We ran r²SCAN+rVV10 on NaBaP7 (space group P21/m) and found that its net magnetization is 0.0 μB per atom.
We ran r2SCAN meta-GGA on Np3Ge5Si2 (space group Cmmm) and found that its V/N is 20 Å3/atom.
We ran r2SCAN meta-GGA on a (010)-oriented surface of CaAuPb (space group Pmmn) and found that its workfunction is 2.7 eV.
When cesium hafnium iodide (space group Fm-3m) is calculated with the study of doping limits (r²SCAN+rVV10, against HSE06's band edges), the p-type doping limit relative to the valence band maximum is -0.11 eV and the E_CBM − E_pin for n-type doping is -0.24 eV.
When NaInSi2O6 clinopyroxene is calculated with r²SCAN+rVV10, the V/N is 12 Å3/atom. When it is measured, the volume is 11.59 Å³/atom (diffraction).
When Rb2GeTeO6 (space group R3) is calculated with HSE06 hybrid DFT, the calculated lowest direct bandgap is 4.76 eV.
When a surface with HO–Si(O)–O–Si–CH3 dimers under +0.5% strain is calculated with GGA-PBE, the strain plus steric repulsion energy is 0.54 eV per dimer.
When BaPt (space group P-6m2) is calculated with GGA-PBE, the calculated band gap is 0.2 eV.